Ba1 Pb2 Se1 Te2 (Immm) (in the unit cell of SrPb2Te2Se) was studied in r2SCAN, where its B0 equals 50 GPa.
C2H8FN4O4P (Cc) (-0.5% uniaxial strain along [001]) was studied in HSE06+BSE, where its ground-state direct-exciton binding energy equals 3.007 eV, its EX (lowest bright state) equals 4.808 eV and its refractive index at 589 nm including excitonic effects equals 1.696.
Cu1 Ta1 Te2 (P2_1/m) was studied in PET-OMat-S (machine-learned potential) (remark: without LO-TO splitting), where its highest-frequency Γ mode without LO–TO splitting equals 208 cm⁻¹.
Within PBEsol, MnFeCo2Pt6 (P21/m) (remark: not the ground state) is found to have a near-Fermi-level density of states (DOS, window half-width ≈ 0.4 eV) of 1.006 states/eV per atom, a spin polarisation in the vicinity of the Fermi level of -23.11 % and a maximum site-projected spin moment of 3.636 μ_B.
Within r2SCAN+rVV10, B2 Ge1 Mn1 O6 (R-3) (ferromagnetic order) is found to have an electron band mass of 0.64 m0.
Measurements on unstrained IrSn (P63/mmc) find a volume of 19.05 Å³/atom (diffraction). NiAs-type IrSn (P63/mmc) (-0.75% biaxial strain in the (11-20) plane) was studied in BEEF-vdW, where its average volume per atom equals 20.1 Å³/atom.
Within r2SCAN, B4 Co1 Fe2 Ni1 (Amm2) (+1% equibiaxial strain in (010), other strain components zero) is found to have a near-Fermi-level density of states (DOS, window half-width ≈ 0.2 eV) of 0.366 states/eV per atom, a spin polarisation in the vicinity of the Fermi level of 29.17 % and a maximum site-projected spin moment of 1.324 μ_B.
La1 Li2 Ni1 (Cmcm) (in the unit cell of Mg2LaNi) was studied in HSE06, where its computed band-gap energy equals 0.00 eV.
Co2 Cu1 Nb3 (P4/mmm) was studied in HSE06 (remark: without LO-TO splitting), where its highest-frequency Γ mode without LO–TO splitting equals 238 cm⁻¹.
Within rev-vdW-DF2, Cl4 In1 O1 W1 (C2/m) is found to have an average volume per atom of 22.9 Å³/atom.
Within r2SCAN+rVV10, AlSbSe (Cm) is found to have an electron band mass of 0.55 m0.
Within PBEsol, LiNbO3-type zinc metagermanate (at 4.5 gigapascals) is found to have an average volume per atom of 9.4 Å³/atom.
MoTi2SnS8 (P3m1) was studied in HSE06 (remark: doubtful: it includes the strain energy of another functional's geometry), where its enthalpy of formation equals -0.91 eV/atom.
Ba2 Eu1 Sb2 (P-3m1) was studied in HSE06, where its maximum site-projected spin moment equals 6.750 μ_B.
Within r2SCAN+SOC, Ag3 Bi2 Cu3 Sn2 (Pm) is found to have an average volume per atom of 20.3 Å³/atom.
Cd2 Mg2 S5 Zn1 (P1) (P1 ordering, 50% unlike pairs) was studied in r2SCAN, where its average volume per atom equals 23.0 Å³/atom.